Computed values

GeSb4S7 (space group P-3m1), (0001)-plane biaxial strain: +1.5%, cell clamped out of plane by HSE06 -> calculated smallest valence-to-conduction band gap at the same k-point 0.859 eV
B1 CdO by rev-vdW-DF2 -> cell volume per atom 13 A^3/atom [experimental value: volume = 12.94 Å³/atom (diffraction)]
PdYP (space group P-6m2) by r2SCAN -> c13 70.54 GPa, c33 157.4 GPa, c44 49.32 GPa, ν_VRH 0.325, longitudinal wave speed c_L in a polycrystal 5.340 km/s, shear sound speed (polycrystalline) 2.717 km/s
ordered HgS0.6Se0.4 (space group Cm) by SevenNet-0 (machine-learned potential) -> cell volume per atom 29 A^3/atom
Mo2W6Cr3 (space group C2/m) by PET-OMat-S (machine-learned potential) -> softest optical mode frequency at q = 0 (negative if unstable) 60.88 cm⁻¹
ordered Cs2AuAs0.5P0.5 (space group Amm2), uniaxial strain ∥ [100]: -2.4% by HSE06 -> calculated E_gap 1.4 eV
ordered Mg0.4Cd0.6S (space group I-4m2) by r2SCAN -> conduction-band effective mass 0.22 mₑ
VAu6Li (space group P4/mmm) by MACE-MPA-0 (machine-learned potential) -> cell volume per atom 17 A^3/atom
ordered Hf0.5Ti0.5VPd6 (space group I4/mmm) by MACE-MPA-0 (machine-learned potential) -> formation energy from the elements -0.5 eV per atom
Ir10TiTa (space group Pmmm), +1% (001) biaxial strain by MS-B86bl -> calculated E_gap 0.0 eV
Ac2SiI2 (space group P-3m1), -2% (0001) biaxial strain by rev-vdW-DF2 -> energy difference ΔE with respect to the unstrained lattice 6.222 meV atom⁻¹, average in-plane stress (tensile positive) -1.240 GPa
Hf2Mn2CSi2 (space group I4/mmm), NSP calculation by HSE06 -> density of states within about 0.4 eV of the Fermi energy 0.473 states/eV per atom